When YCo2Ge2 (space group I4/mmm) (-1.5% biaxial strain in the (001) plane) is calculated with BEEF-vdW, the density of states within about 0.2 eV of the Fermi level is 0.572 states/eV per atom, the energy relative to the unstrained cell is 4.163 meV/atom and the mean in-plane stress, positive in tension is -3.150 GPa.
We ran r2SCAN+D3(BJ)-ATM on monoclinic MgCd2Zn3Te6 (space group Cm) and found that its energy of formation is -0.6 eV per atom.
When tetragonal Nb2VZn (space group P4/mmm) is calculated with PET-OMat-S (machine-learned potential), the shear modulus (Hill average) is 39.52 GPa, the Young's modulus (Hill average) is 108.8 GPa, the elastic constant C11 is 216.8 GPa, the elastic constant C12 is 134.7 GPa, the elastic constant C13 is 119.0 GPa and the elastic constant C33 is 168.9 GPa.
We ran Stillinger-Weber (force field) on monoclinic Cd6SeS3Te2 (space group C2) and found that its lowest optical phonon at the zone centre (negative if imaginary) is 76.54 cm⁻¹.
When Mg2Ge (space group P4/nmm) is calculated with PET-OMAD-S (machine-learned potential), the shear modulus (Hill average) is 29.88 GPa, the Young's modulus (Hill average) is 74.61 GPa, the energy relative to the Fm-3m structure is 77.26 meV/atom, the Poisson's ratio (Hill average) is 0.248, the longitudinal speed of sound in a polycrystal is 5.187 km/s and the transverse speed of sound in a polycrystal is 3.001 km/s. As measured, Mg2Ge (Fm-3m) has a shear modulus of 46.8 GPa (Voigt average from measured stiffnesses).
When wurtzite BeTe (space group P63mc) is calculated with MACE-MPA-0 (machine-learned potential), the energy relative to the zinc blende structure is 4.88 meV/atom.
When Tl4AgBr3I2 (space group C2/m) (on the lattice of Tl4InBr3I2) is calculated with HSE06, the calculated band gap is 3.1 eV.
We ran SG4 on NbPt (space group Pmma) (+0.8% uniaxial strain along [001]) and found that its density of states within about 0.2 eV of the Fermi level is 0.841 states/eV per atom, its mean Fermi velocity is 4.063 10⁵ m/s, its energy relative to the unstrained cell is 1.017 meV/atom and its uniaxial stress, positive in tension is 2.758 GPa.
When tetragonal TaRu2Co (space group P4/mmm) is calculated with LDA, the density of states within about 0.2 eV of the Fermi level is 1.060 states/eV per atom and the mean Fermi velocity is 4.098 10⁵ m/s.
When Mg2Cd3S3Te2 (space group R3m) is calculated with PET-OMat-S+D3(BJ) (machine-learned potential), the shear modulus (Hill average) is 13.66 GPa, the Young's modulus (Hill average) is 37.42 GPa, the elastic constant C11 is 71.33 GPa, the elastic constant C12 is 38.05 GPa, the elastic constant C13 is 33.40 GPa and the elastic constant C33 is 80.28 GPa.
We ran PBEsol on orthorhombic VCrB4 (space group Pmmm) and found that its calculated band gap is 0.0 eV.
When Be2Zn2STe3 (space group Pm) is calculated with r2SCAN, the volume is 23 Å³ per atom.
When orthorhombic Sr2OI2 (space group Ibam) (-1% biaxial strain in the (100) plane) is calculated with PET-OMat-S+D3(BJ) (machine-learned potential), the energy relative to the unstrained cell is 0.915 meV/atom and the mean in-plane stress, positive in tension is -0.462 GPa.
We ran PBEsol on Hg3Zn2Te5 (space group I-4m2) and found that its elastic constant C44 is 23.85 GPa, its Poisson's ratio (Hill average) is 0.332, its longitudinal speed of sound in a polycrystal is 3.066 km/s, its transverse speed of sound in a polycrystal is 1.538 km/s and its elastic Debye temperature is 162.2 K.
When HfS2 (space group R-3m) (at 1.5 GPa) is calculated with HSE06+D3 (remark: without LO-TO splitting), the top optical phonon is 345 cm⁻¹. In the lab, HfS2 (1T, P-3m1) at ambient pressure shows a highest zone-centre phonon of 337.4 cm⁻¹ (single crystal, 300 K, Raman scattering).
We ran HSE06 on tetragonal VMo3Cu4Al4 (space group I4mm) (at 4 GPa) and found that its volume is 14 Å³ per atom.
When tetragonal NbCu (space group P4/mmm) is calculated with PBEsol, the density of states within about 0.2 eV of the Fermi level is 0.864 states/eV per atom, the mean Fermi velocity is 5.089 10⁵ m/s, the shear modulus (Hill average) is 60.44 GPa, the Young's modulus (Hill average) is 163.2 GPa, the Drude plasma energy (mean over directions) is 7.557 eV and the Drude plasma energy (in the basal plane) is 8.413 eV.
We ran HISS+SOC on Zn2Cd2SeTe3 (space group Amm2) and found that its highest zone-centre vibration of the computed cell is 185.6 cm⁻¹.
We ran PBEsol on rhombohedral CsBrF2 (space group R-3m) (-0.75% biaxial strain in the (0001) plane) and found that its static permittivity is 8.
We ran PET-OMat-S+D3(BJ) (machine-learned potential) on trigonal Ba2SrAs2 (space group P-3m1) and found that its elastic constant C44 is 18.29 GPa, its Poisson's ratio (Hill average) is 0.328, its longitudinal speed of sound in a polycrystal is 3.208 km/s, its transverse speed of sound in a polycrystal is 1.622 km/s and its elastic Debye temperature is 164.1 K.
We ran HSE06 on tetragonal BaSr3Br4I4 (space group I4mm) and found that its calculated band gap is 4.8 eV.
We ran SevenNet-0 (machine-learned potential) on monoclinic GeSnTeSe (space group Cm) (remark: doubtful: it relaxed to a cell whose proportions differ from the given one's by over 8%) and found that its energy of formation is -0.3 eV per atom.
When tetragonal InSc (space group P4/mmm) is calculated with PBEsol, the energy of formation is -0.5 eV per atom.
We ran BEEF-vdW on Sc2PdCu2 (space group I4/mmm) and found that its density of states within about 0.2 eV of the Fermi level is 0.499 states/eV per atom.
When Zn5Se2S2Te (space group Imm2) is calculated with HSE06 (remark: doubtful: it includes the strain energy of another functional's geometry), the energy of mixing from Zn5Se4Te and Zn5S4Te in the Imm2 structure is 4.440 meV/atom.
When KMgAgTe2 (space group I-4m2) is calculated with GW (G₀W₀@PBE), the calculated band gap is 2.3 eV.
We ran vdW-DF-cx on AgCuGa2Se4 (space group I-42m) (on the lattice of AgCuAl2Se4) and found that its lowest optical phonon at the zone centre (negative if imaginary) is 22.74 cm⁻¹.
When tetragonal RuSn2 (space group I4/mcm) (-2% biaxial strain in the (110) plane) is calculated with PBEsol, the lowest optical phonon at the zone centre (negative if imaginary) is 39.00 cm⁻¹.
We ran PBEsol on tetragonal Mn3Si (space group P4/mmm) and found that its net moment is 0.0 μB per atom.
When trigonal Mg2Hg2SeTe3 (space group P3m1) is calculated with MACE-MPA-0 (machine-learned potential), the volume is 34 Å³ per atom.
When orthorhombic Nb2Sn (space group Cmmm) is calculated with PBEsol, the calculated band gap is 0.0 eV.
We ran PBEsol on triclinic Zn6S2TeSe3 (space group P1) (+1.5% uniaxial strain along [001], other dimensions held) and found that its energy relative to the unstrained cell is 1.715 meV/atom and its uniaxial stress, positive in tension is 1.646 GPa.